Simulation summary

| Formula | Space group | Case | Method | Remark | Result | experiment |
|---|---|---|---|---|---|---|
| alpha-NaVO3 | C2/c | (001) surface, 11.1 Å film | PBEsol | - | VBM depth below vacuum 6.85 eV | - |
| Sc4COCl4 | - | neutral Sc vacancy (next to 1 C, 3 Cl and 2 O) in a sheet, 20-atom cell | PW91 | doubtful | electron work function 5.02 eV | - |
| monoclinic CrCl$_3$ | #12 | atomically thin sheet, 1-layer slab | vdW-DF | doubtful | electron band mass 8.62 mₑ | - |
| trigonal ordered Cd$_{0.5}$Hg$_{0.5}$S | #156 | - | PBE | - | atomic volume 26.5 Å^3/atom | - |
| CuZn2GaS4 | I-42m | Ag substituting for Zn, 1 in 8 | MACE-MPA-0 (machine-learned potential) | - | substitutional energy 1.61 eV | - |
| trigonal GeSi$_3$C$_3$Sn | #156 | indium substituting for silicon (In$_{Si}$) (next to 3 C), substituted fraction x = 1/12 | PBE | - | density of states within about 0.4 eV of the Fermi energy 0.085 states/eV per atom | - |
| MoRu | P-6m2 | (11-20) surface, 8.2 Å film | PET-OMat-S (machine-learned potential) | - | E$_{surf}$ 2.57 J/m^2 | - |
| trigonal Zn$_3$S$_2$Se | #156 | - | Stillinger-Weber (force field) | - | atomic volume 20.9 Å^3/atom | - |
| AlGa2N3 | P-3m1 | - | WC | doubtful: it includes the strain energy of another functional's geometry | E$_{form}$ -0.53 eV/atom | - |
| monoclinic TaNO(001) surface | #12 | thickness t = 12.9 Å | PBE | - | electron affinity (EA) 4.35 eV | - |
| rhombohedral Mg$_5$Ge(10$\bar{1}$0) surface | #155 | thickness t = 4.7 Å | SevenNet-l3i5 (machine-learned potential) | - | E$_{surf}$ 0.54 J/m^2 | - |
| monoclinic ordered Rb$_{0.5}$K$_{0.5}$Ba$_{1.5}$Sr$_{1.5}$ | #6 | - | PBEsol | - | density of states within about 0.4 eV of the Fermi energy 1.386 states/eV per atom; RbKBa$_6$–RbKSr$_6$ mixing energy (P$\bar{6}$m2 endmembers as reference) -0.423 meV per atom | - |
| wurtzite AlAs | P63mc | - | GFN1-xTB (tight binding) | - | atomic volume 21.7 Å^3/atom | AlAs (F-43m): volume 22.67 Å³/atom (diffraction) |
| InAl3O6 | Cm | - | PBE+D3(BJ) | - | hole effective mass m$_h$* harmonically averaged over directions 3.056 mₑ | - |
| monoclinic ordered Ga$_{0.25}$Al$_{0.75}$As$_{0.75}$Sb$_{0.25}$ | #8 | - | LDA | - | electron band mass 0.28 mₑ | - |
| rock-salt HfN | Fm-3m | (001) surface, 13.5 Å film | PBEsol | - | ⟨d$_{NN}$⟩ 2.205 Å; height difference between the highest and lowest nuclei in the film 11.42 Å; min. internuclear distance 2.117 Å | - |